* IrSi [Pm-3m, no. 221], at the lattice parameters of CoSi: GGA-PBE electronic DOS in a window of about ±0.2 eV centered on the Fermi energy 0.961 states/eV per atom
* Cu3Au-type ZnPt3: r²SCAN electronic DOS in a window of about ±0.2 eV centered on the Fermi energy 0.840 states/eV per atom, Fermi velocity averaged over the Fermi surface 4.606 10⁵ m/s
* Sn4NbSc [I422, no. 97], biaxial ε∥ = -0.75%, (110) plane: GGA-PBEsol average volume per atom 22.7 Å3/atom
* Cd2SSe [C2/m]: PW91 (remark: doubtful: the gap is so narrow that the bands may be crossed or inverted) calculated direct gap Eg,dir 0.329 eV
* Ta3V7Ge6 [P-62m], +1.5% biaxial strain in the (10-10) plane: GGA-PBEsol calculated VBM–CBM gap 0.00 eV
* rock-salt ScS [Fm-3m]: PET-OMAD-S (machine-learned potential) average volume per atom 17.0 Å3/atom [experimental value: volume = 17.23 Å³/atom (diffraction)]
* SnTiBa2O6 [P4/mmm, no. 123], biaxial ε∥ = -1.2%, (001) plane: GGA-PBE calculated VBM–CBM gap 1.89 eV
* InTbAs [P-6m2, no. 187]: DFT-LDA total magnetic moment per atom 2.19 μ_B/atom